Calculated properties

We ran PBEsol on Ca1 Se2 Sn1 Sr2 Te2 in P2/m and found that its atomic volume is 31.1 Å³ per atom. We ran PBEsol on Cu1 Pd1 in P6̄m2 and found that its atomic volume is 13.1 Å³ per atom. Measurements on Cu1 Pd1 (Pm-3m) find a volume of 13.34 Å³/atom (diffraction). We ran PBEsol+D3 on F2 N2 Zn1 in C2/m (remark: doubtful: the cell isn't fully relaxed) and found that its atomic volume is 13.1 Å³ per atom. When CsBr2 in C2/m is calculated with r²SCAN+SOC, the atomic volume is 46.9 Å³ per atom. We ran r²SCAN on Ni1 Pt1 Ta3 in Fmm2 and found that its atomic volume is 16.0 Å³ per atom. When Cu2CrS4 in P-42m is calculated with BEEF-vdW, the atomic volume is 22.4 Å³ per atom. When A15 trichromium silicide (-2.4% biaxial strain in the (110) plane) is calculated with PET-OMat-S (machine-learned potential), the atomic volume is 11.1 Å³ per atom. Experimentally, unstrained Cr3Si (Pm-3n) has a volume of 11.81 Å³/atom (diffraction). We ran r²SCAN on Au2 Mg1 Mn1 N2 Ni4 in I4/mmm (remark: not the ground state) and found that its atomic volume is 11.7 Å³ per atom. When Fr2 I5 Mo1 O1 in I4mm (-4.5% uniaxial strain along [110]) is calculated with r²SCAN (remark: not the ground state), the atomic volume is 43.8 Å³ per atom. When CaCuO2 in P4/mmm (-1.5% uniaxial strain along [110]) is calculated with PBEsol, the atomic volume is 11.4 Å³ per atom. We ran LDA on rock-salt MgSe in Fm-3m and found that its atomic volume is 19.6 Å³ per atom. When Co1 Ir1 Nb1 in P6₃/mmc (at 12 GPa) is calculated with LDA, the atomic volume is 12.9 Å³ per atom. When orthorhombic tridymite (silicon dioxide) in C222₁ (+0.5% biaxial strain in the (001) plane) is calculated with Tersoff (force field), the atomic volume is 15.8 Å³ per atom. Measurements on unstrained SiO2 (C2221) find a volume of 15.08 Å³/atom (diffraction). We ran PET-OMat-S (machine-learned potential) on Ni1 Pd1 V4 in P2/m and found that its atomic volume is 13.2 Å³ per atom. When LaTiTaO6 in P-31c (+0.5% biaxial strain in the (0001) plane) is calculated with PET-OMAD-S (machine-learned potential), the atomic volume is 13.5 Å³ per atom. We ran r²SCAN on Nb1 Pt2 W1 in Pmmm and found that its atomic volume is 15.7 Å³ per atom. We ran SevenNet-0 (machine-learned potential) on La2Co3AgSi4 in C222 and found that its atomic volume is 17.1 Å³ per atom. We ran PET-OMat-S (machine-learned potential) on Cu3 Ni2 Zr1 in P6/mmm and found that its atomic volume is 13.4 Å³ per atom. When ordered Au₂Sn₀.₅Si₀.₅Bi₂ in Pm (+1.5% biaxial strain in the (001) plane) is calculated with PET-MAD-S 1.6 (machine-learned potential), the atomic volume is 26.0 Å³ per atom. We ran SOGGA11 on Ge1 Hf3 O8 in P4̄3m and found that its atomic volume is 10.6 Å³ per atom. When Mg4ZnO5 in R-3m (at 12 GPa) is calculated with AM05, the atomic volume is 9.0 Å³ per atom. When LaScNb2O8 in I-4 is calculated with HSE06, the atomic volume is 12.5 Å³ per atom. When Ag3 Si1 in P6₃/mmc is calculated with HSE12s, the atomic volume is 17.0 Å³ per atom. We ran r²SCAN on Ga3 V1 in I4/mmm and found that its atomic volume is 14.4 Å³ per atom. We ran PBEsol on tetragonal yttrium niobate in I4₁/a and found that its atomic volume is 12.1 Å³ per atom. As measured, YNbO4 (C2/c) has a volume of 12.22 Å³/atom (diffraction). When Cd5 S4 Te2 Zn1 in P1 is calculated with HSE06, the atomic volume is 27.4 Å³ per atom. We ran r²SCAN on Ca1 Mg7 O8 in P3m1 and found that its atomic volume is 12.4 Å³ per atom. When Sc2 Se2 Te1 in Immm (at 2 GPa) is calculated with LDA, the atomic volume is 23.9 Å³ per atom. We ran r²SCAN on ordered Ga₀.₂Al₀.₈P₀.₄As₀.₆ in I4̄m2 (+0.75% uniaxial strain along [110]) and found that its atomic volume is 21.9 Å³ per atom. When As2 Ba1 O8 Zr1 in C2/m is calculated with vdW-DF2, the atomic volume is 17.1 Å³ per atom. When Cu6 Ta1 V1 Zn4 in I4/mmm (at 15 GPa) is calculated with SOGGA, the atomic volume is 11.6 Å³ per atom. We ran r²SCAN on Ag4SnSb in P4/mmm and found that its atomic volume is 20.4 Å³ per atom.